Simulation summary

Cd2SeSO8 (#6) / LDA / cell volume per atom: 12.4 Å3/atom
SnGe4Si (#156) / PET-MAD-S 1.6 (machine-learned potential) / cell volume per atom: 24.4 Å3/atom
ferroelectric LN / SevenNet-l3i5 (machine-learned potential) / cell volume per atom: 11.1 Å3/atom [observed: volume = 10.61 Å³/atom (293 K, diffraction)]
As3P (#166) / PET-OMAD-S (machine-learned potential) / cell volume per atom: 19.7 Å3/atom
aluminum orthophosphate (AlPO4) (#4) / PBE+D3(BJ) / cell volume per atom: 14.7 Å3/atom [observed: AlPO4 (P3221): volume = 12.88 Å³/atom (298 K, diffraction)]
MnCo2Ni (#25) / MEAM (force field) / cell volume per atom: 11.3 Å3/atom
TiHfS4 (F222) / PBE / cell volume per atom: 22.3 Å3/atom
β-elemental mercury / LDA (remark: doubtful: it relaxed to a cell whose proportions differ from the given one's by over 8%) / cell volume per atom: 20.0 Å3/atom [observed: Hg (P21/c): volume = 45.13 Å³/atom (diffraction)]
PdPtGe2 (#31) / PBEsol / cell volume per atom: 16.0 Å3/atom
germanium-III / GFN1-xTB (tight binding) / cell volume per atom: 22.4 Å3/atom [observed: volume = 20.45 Å³/atom (diffraction)]
Cd6Te3S2Se (#8) / vdW-DF / cell volume per atom: 33.7 Å3/atom
Li4GeS4 (Cmcm) / SevenNet-0+D3(BJ) (machine-learned potential) / cell volume per atom: 17.9 Å3/atom [observed: Li4GeS4 (Pnma): volume = 18.59 Å³/atom (diffraction)]